HSEsol run on B2NP (space group R3m) finished: computed band gap = 1.05 eV
PW91 run on wurtzite MgO (space group P63mc), +4.5% shear strain between [11-20] and [1-100] finished: computed band gap = 3.52 eV [experiment: unstrained MgO (Fm-3m): band gap = 7.8 eV (direct)]
GGA-PBE run on Al₂As₃In₄P₃ (space group Pmm2, orthorhombic) finished: computed band gap = 0.71 eV
SCAN run on IrAg (space group P-6m2), on the lattice of CoAg finished: computed band gap = 0.00 eV
GGA-PBEsol run on Cd₃HgS₂Se₂ (space group P3m1, trigonal) (remark: doubtful: the gap is so narrow that the bands may be crossed or inverted) finished: computed band gap = 0.14 eV
HSE run on AlGaO₃ (space group Pm3̄m, cubic) finished: computed band gap = 0.00 eV [experiment: AlGaO3 (alloy, R-3c): band gap = 6.45 eV (film, XPS energy-loss onset)]
WC run on Bi₂GeSe₂Te₂ (space group I4̄m2, tetragonal) finished: computed band gap = 0.00 eV
HSEsol run on Mg4TiN4 (space group P-43m) finished: computed band gap = 3.57 eV